We ran DFT (r2SCAN) on tetragonal ZrNbPd₁₂Sb₂ (space group No. 139) and found that its C33 is 250.2 GPa, its C44 is 83.54 GPa, its νH is 0.342, its vL (polycrystal) is 4.820 km/s, its shear sound speed (polycrystalline) is 2.360 km/s and its elastic Debye temperature θD is 313.4 K. When Rb2CdZnF6 (space group Fm-3m) is calculated with DFT (PBEsol), the isotropic shear modulus μ (Hill approximation) is 30.08 GPa, the Young's modulus E in the Hill approximation is 79.16 GPa, the C11 is 125.3 GPa, the C12 is 44.88 GPa and the C44 is 24.74 GPa. We ran DFT (r2SCAN) on tetragonal Pb₂SeS (space group No. 123) (ε_biax = -0.75% in the (001) plane) and found that its εzz (z normal to the (001) plane) is 0.178 %. When tetragonal YFeIn₅ (space group No. 123) is calculated with DFT (PBEsol) (remark: not the ground state), the E_form is -0.24 eV/atom. We ran r2SCAN+D3(BJ) on C13H9BrN2O2S (space group P21/c) and found that its unit-cell edge length a is 4.217 Å, its lattice parameter b is 28.18 Å, its cell length c is 10.24 Å, its D_calc is 1.853 g cm⁻³, its mean nearest-neighbor separation is 1.228 Å and its conventional unit-cell parameter β is 96.61 degrees. In the lab, C13H9BrN2O2S (P21/c) shows a = 4.422, b = 28.141, c = 10.335 Å (294 K, X-ray diffraction, on the paper's own axes). We ran DFT-LDA on triclinic Mo₂O₂ICl₇ (space group No. 1) (at p = 1 GPa) (remark: doubtful) and found that its harmonic average of the effective mass of holes over crystal directions is 2.641 m₀. When monoclinic Pd₅Ag₄ (space group No. 12) is calculated with EAM (force field), the frequency of the lowest Γ-point optical mode (negative values denote imaginary frequencies) is 68.13 cm^-1. When orthorhombic Ir₂Sn (space group No. 62) is calculated with DFT (r2SCAN), the near-Fermi-level density of states (DOS, window half-width ≈ 0.4 eV) is 0.495 states/eV per atom, the isotropic shear modulus μ (Hill approximation) is 84.04 GPa, the Young's modulus E in the Hill approximation is 225.3 GPa, the νH is 0.341, the vL (polycrystal) is 4.473 km/s and the shear sound speed (polycrystalline) is 2.200 km/s. When trigonal Cs₃Cl₂Br (space group No. 164) is calculated with DFT (PBEsol), the calculated bandgap energy is 4.55 eV. We ran DFT (r2SCAN) on Zr8Pt (space group I4/mmm) and found that its calculated bandgap energy is 0.00 eV. We ran DFT (PBEsol) on Ga4AlInN6 (space group R3) (-1% biaxial strain in the (11-20) plane) and found that its volume is 11.7 Å3/atom. We ran hybrid DFT (HSE06) on monoclinic Na₂ScTiO₄ (space group No. 10) (ε_biax = +0.8% in the (001) plane) and found that its highest spin magnetic moment among all atomic sites is 0.866 μ_B. We ran TM on orthorhombic Cu₃AsSe₄ (space group No. 25) and found that its near-Fermi-level density of states (DOS, window half-width ≈ 0.4 eV) is 0.534 states/eV per atom. When BaMnOsO6 (space group P-31c) is calculated with TASK, the highest spin magnetic moment among all atomic sites is 3.087 μ_B. When rhombohedral PtN₂O₂ (space group No. 166) (+2.4% [11̄00] uniaxial strain) is calculated with TASK, the median energy of optical excitations is 5.404 eV. When orthorhombic Mg₃Zn₂S₂Te₃ (space group No. 44) is calculated with DFT (PBEsol), the incompressibility is 49 GPa. When hexagonal ScPdNiGa (space group No. 186) is calculated with DFT (PBEsol), the near-Fermi-level density of states (DOS, window half-width ≈ 0.2 eV) is 0.674 states/eV per atom. We ran rVV10 on cubic BaSrTiRuO₆ (space group No. 216) and found that its calculated bandgap energy is 0.00 eV. When orthorhombic Zn₆SSe₂Te₃ (space group No. 25) is calculated with Stillinger-Weber (force field), the volume is 25.2 Å3/atom. We ran DFT (PBEsol) on NbIr2 (space group P6/mmm) and found that its C13 is 157.0 GPa, its C44 is 72.00 GPa, its νH is 0.371, its vL (polycrystal) is 4.926 km/s, its shear sound speed (polycrystalline) is 2.229 km/s and its elastic Debye temperature θD is 301.5 K. When cubic BaCuZn₃ (space group No. 221) is calculated with DFT (r2SCAN), the νH is 0.274, the vL (polycrystal) is 3.811 km/s, the shear sound speed (polycrystalline) is 2.126 km/s and the elastic Debye temperature θD is 252.2 K. We ran DFT (PBEsol) on Al6PAs5 (space group R3) and found that its E_form is -0.45 eV/atom. We ran DFT (r2SCAN) on trigonal Pb₂Mg₄SSe₅ (space group No. 156) and found that its volume is 29.2 Å3/atom. When trigonal Sb₄TeSe₃Cl₄ (space group No. 156) is calculated with HSE06+D3, the CBM effective mass is 0.27 m₀. When CO2 (space group P42/mnm) (at 4 GPa) is calculated with evGW0@PBEsol, the calculated Eg^dir is 11.47 eV. We ran DFT-LDA on delta-K₃AlF₆ (ε_biax = -1% in the (001) plane) and found that its calculated Eg^dir is 6.149 eV. We ran r2SCAN+rVV10 on hexagonal WRh₃ (space group No. 194) and found that its E_form is -0.27 eV/atom. When monoclinic In₆S₂Te₇ (space group No. 12) is calculated with PET-MAD-S 1.6 (machine-learned potential), the frequency of the lowest Γ-point optical mode (negative values denote imaginary frequencies) is -46.02 cm^-1. When trigonal Pb₃Nb₂HfO₉ (space group No. 164) is calculated with DFT (PBEsol) (remark: without LO-TO splitting), the highest phonon wavenumber at q = 0 (without LO–TO splitting) is 740 cm^-1. We ran DFT (PBEsol) on trigonal In₄Al₂P₃As₃ (space group No. 156) and found that its CBM effective mass is 0.06 m₀. We ran SOGGA on Zr3TiSe8 (space group Cmmm) (+1.5% uniaxial strain along [010]) and found that its elastic strain energy is 2.363 meV per atom and its σ_uniaxial (tensile > 0) is 2.058 GPa. When rhombohedral Pb₄HgS₅ (space group No. 166) is calculated with SOGGA11, the calculated Eg^dir is 0.344 eV.